Calculated properties

r²SCAN+D3(BJ) predicts that C14H16N2O6 in #2 (at 8 GPa) has a volume per atom of 7 Å³/atom. As measured, C14H16N2O6 (P-1) at ambient pressure has a volume of 9.51 Å³/atom (298 K, diffraction).
rev-vdW-DF2 gives ZrTeSe4 in #12 a volume per atom of 27 Å³/atom.
r²SCAN+D3(BJ) predicts that SiH3Br in #36 has a volume per atom of 17 Å³/atom.
PET-OMat-S (machine-learned potential) gives ScAgZn6 in #38 a volume per atom of 16 Å³/atom.
B3LYP gives delafossite AgScO2 a volume per atom of 14 Å³/atom.
MACE-MPA-0 (machine-learned potential) predicts that VWMoMn in #216 has a volume per atom of 14 Å³/atom.
r²SCAN predicts that MgAg2SnTe3Se in Amm2 (Cm order with 42% unlike pairs) has a volume per atom of 32 Å³/atom.
GGA-PBEsol gives Mn2IrRh2PtAl2 in #115 (P-4m2 order with 100% unlike pairs) a volume per atom of 14 Å³/atom.
PET-MAD-S 1.6 (machine-learned potential) gives TiRh2Al5 in #8 (+1.6% uniaxial strain along [001]) a volume per atom of 15 Å³/atom.
GGA-PBEsol predicts that Ba3In2Bi4 in C2/m (+0.5% uniaxial strain along [001]) has a volume per atom of 37 Å³/atom.
HSE gives C40 TiSi2 in #180 (at 4.5 GPa) a volume per atom of 14 Å³/atom. Measurements on TiSi2 (Fddd) at ambient pressure find a volume of 14.14 Å³/atom (diffraction).
rev-vdW-DF2 predicts that VPtS3Se in P3m1 (spins alternating (10-10) planes) has a volume per atom of 19 Å³/atom.
OFR2 predicts that CaMgNiGa2 in #123 (at 3 GPa) has a volume per atom of 19 Å³/atom.
r²SCAN+D3(BJ) gives PtV2S6 in #12 (+1% uniaxial strain along [010]) a volume per atom of 17 Å³/atom.
MACE-MPA-0 (machine-learned potential) predicts that MnPd4Cu in #2 has a volume per atom of 15 Å³/atom.
rev-vdW-DF2 gives TiSn2S6 in P-31m a volume per atom of 22 Å³/atom.
PET-MAD-S 1.6 (machine-learned potential) predicts that CuZr in #8 has a volume per atom of 17 Å³/atom.
GGA-PBEsol gives SiGe7 in #115 (at 4.5 GPa) a volume per atom of 21 Å³/atom.
r²SCAN+rVV10 predicts that RuO4 in #15 (+1% biaxial strain in the (001) plane) has a volume per atom of 14 Å³/atom.
HSE gives L12 TaRh3 in Pm-3m a volume per atom of 14 Å³/atom. In experiments on it, the volume is 14.38 Å³/atom (diffraction).
GGA-PBEsol gives FeMn2PtNi4 in Pmmm (remark: not the ground state; doubtful: it relaxed to a cell whose proportions differ from the given one's by over 8%) a volume per atom of 11 Å³/atom.
r²SCAN gives Cd5Mg3Se6Te2 in #160 a volume per atom of 29 Å³/atom.
WC gives H3GaNF3 in Aem2 (+1.5% biaxial strain in the (010) plane) a volume per atom of 9 Å³/atom. When unstrained H3GaNF3 (Aem2) is measured, the volume is 9.14 Å³/atom (diffraction).
OFR2 gives SnTe3 in P4/nmm a volume per atom of 31 Å³/atom.